DFT results

compound  symmetry  system  method  result  experiment
CdHgSeTe  Pmm2, no. 25  -  PET-OMAD-S (machine-learned potential)  formation energy -0.30 eV/atom  -
CsCl  F-43m, no. 216  -  PET-MAD-S 1.6 (machine-learned potential)  volume 57.5 Å³/atom  CsCl (Pm-3m): volume = 34.84 Å³/atom (diffraction)
VTe2  -  nanosheet, cell parameters taken from MoTe2  hybrid DFT (HSE06)  largest atomic spin magnetic moment 1.351 μ_B  -
SrCaTi2O6  I-42m, no. 121  -  SevenNet-l3i5 (machine-learned potential)  volume 11.9 Å³/atom  -
rocksalt VN  -  -  LDA (VWN)  D(E) averaged from about 0.2 eV below to about 0.2 eV above EF 0.834 states/eV per atom; mean Fermi speed 4.302 10⁵ m/s  -
BaPbNb2O6  Fm-3m, no. 225  -  MACE-MPA-0 (machine-learned potential)  volume 14.2 Å³/atom  -
Sn2GeSi3Sb8  Pm, no. 6  -  DFT (PBEsol)  volume 30.3 Å³/atom  -
TiNbN2  P-6m2  at 2 GPa  DFT (PBEsol)  volume 9.8 Å³/atom  -
SnSi2CO8  C2, no. 5  -  rSCAN  calculated electronic band gap 3.75 eV  -
Na2ZnSnO4  C2221, no. 20  -  MACE-MPA-0+D3(BJ) (machine-learned potential)  Voigt–Reuss–Hill shear modulus 14.22 GPa; polycrystalline Young's modulus (Hill) 39.19 GPa  -
InGa5P6  Cm, no. 8  biaxially strained by +3% in the (001) plane  PBE+rVV10L  calculated direct gap Eg,dir 0.716 eV  -
AgBiCl4  -  sheet  PW91  calculated direct gap Eg,dir 1.804 eV  -